DFT results

In the lab, Ge2SeS (alloy, Pnma) shows a smallest direct gap of 1.38 eV (polarised absorption and photoreflectance). Ge2SeS (P2_1/m) was studied in r2SCAN+rVV10, where its calculated Eg (direct) equals 1.21 eV.
A randomly mixed alloy of IrAs0.75P2.25 (Im-3) was studied in DFT-HSE06, where its calculated Eg (direct) equals 1.16 eV and its calculated bowing constant of the band gap equals 0.03 eV.